DFT results

SrMg2In6 in Immm, no. 71
functional: r2SCAN
B0: 41 GPa

Ti2InN in R3m, no. 160
functional: r2SCAN
B0: 151 GPa

Ti5Ta5Nb2 in P-1, no. 2
functional: r2SCAN
B0: 153 GPa

NbIrSe4 in Cm, no. 8
functional: r²SCAN+rVV10
B0: 45 GPa

CaMg11Ag in C2/m, no. 12
functional: r2SCAN
B0: 40 GPa

A7 P in R-3m
functional: r²SCAN+rVV10
B0: 68 GPa
measured: bulk modulus = 46 GPa (rhombohedral, powder, high-pressure phase, extrapolated to zero pressure, diamond anvil XRD)

Ba3SrTa2O9 in P63/m
functional: r2SCAN
B0: 92 GPa

ZrTa4 in I4/m, no. 87
functional: r2SCAN
B0: 167 GPa

SrCaCu2Si2 in P-3m1, no. 164
functional: r2SCAN
B0: 66 GPa

Na2LiAlF6 in P2_1/c, no. 14
functional: r2SCAN
B0: 66 GPa

Ba6RhPt2Ag in R3
functional: r2SCAN
B0: 23 GPa

Ta5Sn2Si in I4/mcm
functional: r2SCAN
B0: 192 GPa

RuSbAs in Pmn2_1, no. 31
functional: r2SCAN
B0: 142 GPa

NiAs-type niobium(II) sulfide in P6_3/mmc, no. 194
functional: r2SCAN
B0: 187 GPa

MnSiB in P21/m
functional: r2SCAN
B0: 211 GPa

Ca2Ir3AlSi4 in P-4m2
functional: r2SCAN
B0: 141 GPa

Ba3Rh4Cu2 in C2/m, no. 12
functional: r2SCAN
B0: 68 GPa

Sr3La2N4 in C2/m
functional: r2SCAN
B0: 50 GPa

La2Au3Sb in Fmmm, no. 69
functional: r2SCAN
B0: 80 GPa

Sc2MgAg2Au2In in P-4m2, no. 115
functional: r2SCAN
B0: 100 GPa

Mg5Au6 in Immm, no. 71
functional: r2SCAN
B0: 88 GPa

Y2GaSn in P2_1/m, no. 11
functional: r2SCAN
B0: 72 GPa

cubic rhenium(VI) oxide
functional: r2SCAN
B0: 267 GPa
measured: bulk modulus = 211 GPa (from measured elastic constants)

La2Rh3Ge5 in Ibam, no. 72
functional: r2SCAN
B0: 126 GPa